Simulation summary

DFT (PBEsol) gives Cs<sub>2</sub>TlPO<sub>4</sub> (space group Imm2, orthorhombic) a theoretical minimum direct band gap of 3.758 eV. DFT (r2SCAN) gives BaPd<sub>2</sub>Al (space group P6<sub>3</sub>/mmc, hexagonal) an E<sub>form</sub> of -0.7 eV/atom. rev-vdW-DF2 gives La<sub>3</sub>In<sub>2</sub> (space group Immm, orthorhombic) a DOS within ~0.2 eV of E<sub>F</sub> of 0.955 states/eV per atom. DFT (r2SCAN) predicts that Ba<sub>2</sub>PtGa (space group R3m, rhombohedral) has a lowest zone-center optical phonon frequency (negative if imaginary) of 43.14 1/cm. DFT (LDA) gives stibnite Sb<sub>2</sub>S<sub>3</sub> a theoretical electronic band gap of 1.1 eV. When it is measured, the band gap is 1.7 eV (orthorhombic stibnite, single crystal, optical absorption). PET-OMat-S (machine-learned potential) gives Ir<sub>5</sub>Ag (space group P4/mmm, tetragonal) a V/N of 15 Å³/atom. hybrid DFT (HSE06) gives BaMoBiO<sub>6</sub> (space group P312, trigonal) (on the lattice of BaMoSbO6) a lowest zone-center optical phonon frequency (negative if imaginary) of 36.08 1/cm. MACE-MPA-0 (machine-learned potential) gives SrAg2Cu (space group R3m) a V/N of 24 Å³/atom. DFT (r2SCAN) predicts that B4N3P (space group Pm) has an average first-shell bond length around the B site of 1.639 angstrom. DFT (PBEsol) predicts that MgTiF<sub>6</sub> (space group Fm-3m, cubic) (remark: without LO-TO splitting) has an ω<sub>max</sub>(Γ) of 665 1/cm. DFT (r2SCAN) gives NbTi<sub>2</sub>C<sub>2</sub>N (space group Amm2, orthorhombic) a V/N of 11 Å³/atom. DFT (PBEsol) gives Nb2PtAu (space group Cmmm) a DOS within ~0.2 eV of E<sub>F</sub> of 0.647 states/eV per atom, a Fermi-surface average of v<sub>F</sub> of 5.112 10⁵ m/s, an isotropic shear modulus μ (Hill approximation) of 101.8 GPa, a Young's modulus E in the Hill approximation of 266.0 GPa, a direction-averaged Drude plasma frequency of 6.161 eV and a (ρλ)_avg over directions of 8.623 10⁻¹⁶ Ω m². hybrid DFT (HSE06) gives Ba<sub>2</sub>MgS<sub>2</sub>Br<sub>2</sub> (space group I4/mmm, tetragonal) an E<sub>form</sub> of -2.2 eV/atom. TASK gives BiSbO<sub>4</sub> (space group Cmc2<sub>1</sub>, orthorhombic) a harmonic average of the effective mass of holes over crystal directions of 1.788 m₀. DFT (PBEsol) predicts that Mg<sub>2</sub>Zn<sub>3</sub>SeTe<sub>4</sub> (space group R3m, rhombohedral) (remark: doubtful) has an ε<sub>s</sub> of 10. WC gives Cu2GaAlS4 (space group I-4) an E<sub>form</sub> of -0.7 eV/atom.